We ran r2SCAN meta-GGA on Ti4SnB4S (R3m) and found that its ΔH<sub>f</sub> is -1.01 eV atom⁻¹.
We ran r2SCAN meta-GGA on Si<sub>3</sub>O<sub>5</sub>(OH)<sub>2</sub> (C2, no. 5) and found that its electronic contribution to the dielectric constant is 2.30.
We ran HSEsol on Cd2GeSe4 (Pmn21) and found that its calculated E<sub>g</sub>^dir is 2.19 eV, its density is 5.36 g/cc and its E<sub>compound</sub> − E<sub>competing</sub> phases is 8 meV/atom.
When KAlSiS<sub>4</sub> (I222, no. 23) is calculated with PBE-1/2, the lowest vertical gap relative to E<sub>g</sub> with the PBE-1/2 self-energy correction is 0.00 eV.
We ran r2SCAN meta-GGA on Rb<sub>4</sub>Cu<sub>4</sub>S<sub>5</sub> (Cmmm, no. 65) and found that its S p character at E<sub>F</sub> is 59 %.
When ZnBe2N2 (Immm) is calculated with BEEF-vdW, the density is 4.02 g/cc.
When Tl2ZnSe2 (C2/m) (no spin) is calculated with r2SCAN+rVV10, the density is 7.49 g/cc and the cohesive energy of the solid is 2.90 eV atom⁻¹.
We ran r2SCAN+U on WCl3 (P63/mcm) and found that its average volume per atom is 27.7 Å³ per atom.
When IrPS (Pca2<sub>1</sub>, no. 29) is calculated with DD-r2SCANH with spin-orbit coupling, the energy by which the lowest direct gap exceeds the band gap with the DD-r2SCANH functional is 0.76 eV.
When Cs<sub>2</sub>FeO(PO<sub>4</sub>) (Ama2, no. 40) is calculated with r2SCAN+U, the largest atomic magnetic moment is 3.68 μB, the saturation magnetization is 0.00 T and the energy advantage of parallel spin alignment over the best alternative arrangement is -219 meV per magnetic atom.
We ran HSE06 hybrid DFT on Ba2PbWO6 (I4/m) and found that its calculated E<sub>g</sub>^dir is 3.14 eV, its density is 7.88 g/cc and its E<sub>compound</sub> − E<sub>competing</sub> phases is 72 meV/atom.
When Mn2Rh4AlSi (P4/mmm) is calculated with DFT (PBE), the largest atomic magnetic moment is 3.62 μB, the saturation magnetization is 0.97 T, the abs(P(E<sub>F</sub>)) is 64 % and the energy advantage of parallel spin alignment over the best alternative arrangement is 41 meV per magnetic atom.
When Rb<sub>3</sub>Bi<sub>2</sub>Cl<sub>9</sub> (P321, no. 150) is calculated with r2SCAN+rVV10, the average volume per atom is 32.1 Å³ per atom.
We ran r2SCAN meta-GGA on Zr<sub>6</sub>NiGa<sub>2</sub> (P-62m, no. 189) and found that its shear modulus μ is 54 GPa and its Young's modulus E is 140 GPa.
We ran r2SCAN meta-GGA on CsCu<sub>2</sub>I<sub>2</sub>Br (Cmcm, no. 63) and found that its ΔH<sub>f</sub> is -0.79 eV atom⁻¹.
When KVN<sub>2</sub> (I-42d, no. 122) is calculated with r2SCAN meta-GGA, the ΔH<sub>f</sub> is -0.94 eV atom⁻¹.
When NiMnO<sub>2</sub> (R-3m, no. 166) is calculated with r2SCAN+rVV10, the average volume per atom is 9.7 Å³ per atom.
We ran optB86b-vdW on AuSe2Cl (Cmcm) and found that its ΔH<sub>f</sub> is -0.24 eV atom⁻¹.
When Ca<sub>4</sub>La<sub>3</sub>Au<sub>3</sub> (P6<sub>3</sub>mc, no. 186) is calculated with r2SCAN meta-GGA, the net magnetization is 0.00 Bohr magnetons per atom.
When AlNbN<sub>2</sub> (P6<sub>3</sub>mc, no. 186) is calculated with r2SCAN meta-GGA, the density is 5.76 g/cc and the cohesive energy of the solid is 6.14 eV atom⁻¹.
We ran DFT (PBE) on HfZrCo<sub>4</sub> (F-43m, no. 216) (compare: unasked) and found that its equilibrium volume V<sub>0</sub> (GGA-PBE) is 13.64 Å³ per atom, its ΔE<sub>f</sub> (PBE) is -0.345 eV atom⁻¹ and its max. atomic moment μ<sub>max</sub> (PBE) is 0.59 μB.
We ran r2SCAN meta-GGA on Li<sub>2</sub>MnF<sub>6</sub> (I4<sub>1</sub>/amd, no. 141) and found that its density is 1.52 g/cc, its E<sub>compound</sub> − E<sub>competing</sub> phases is 111 meV/atom and its cohesive energy of the solid is 4.15 eV atom⁻¹.
When TiPdAs (P-62m, no. 189) is calculated with r2SCAN meta-GGA, the shear modulus μ is 63 GPa and the Young's modulus E is 167 GPa.
When HfBeSi (P63/mmc) is calculated with DFT (PBE), the net magnetization is 0.00 Bohr magnetons per atom.
When BaFe<sub>2</sub>Se<sub>3</sub> (Amm2, no. 38) is calculated with r2SCAN meta-GGA, the calculated E<sub>gap</sub> is 0.99 eV. When BaFe2Se3 (Pnma) is measured, the band gap is 0.25 eV (single crystal, 300 K, optical conductivity onset from reflectivity).
When KBaBi (P-62m) is calculated with HSE06 with spin-orbit coupling, the HSE06 direct–fundamental gap difference including SOC is 0.00 eV and the HSE06 band gap reduction due to spin-orbit coupling is 0.23 eV.
When Fe2AsP (P21/m) is calculated with r2SCAN meta-GGA, the average volume per atom is 12.6 Å³ per atom.
When Na<sub>2</sub>ICl<sub>3</sub> (R-3m, no. 166) is calculated with r2SCAN meta-GGA, the average volume per atom is 28.0 Å³ per atom.
When Rh<sub>5</sub>Be<sub>4</sub>Ge (P4/nmm, no. 129) is calculated with r2SCAN meta-GGA, the average volume per atom is 11.2 Å³ per atom.
We ran r2SCAN meta-GGA on LuPaIr<sub>2</sub> (Amm2, no. 38) and found that its density is 16.04 g/cc, its E<sub>compound</sub> − E<sub>competing</sub> phases is 17 meV/atom, its cohesive energy of the solid is 7.23 eV atom⁻¹ and its D(E<sub>F</sub>) is 0.80 per eV per atom.
When U2O2Cl5 (C2/m) is calculated with r2SCAN meta-GGA, the density is 4.66 g/cc, the E<sub>compound</sub> − E<sub>competing</sub> phases is -21 meV/atom and the cohesive energy of the solid is 5.16 eV atom⁻¹.
When Ca<sub>2</sub>SiO<sub>4</sub> (P-3m1, no. 164) is calculated with r2SCAN meta-GGA, the average volume per atom is 12.9 Å³ per atom. Experimentally, Ca2SiO4 (P21/c) has a volume of 12.37 Å³/atom (diffraction).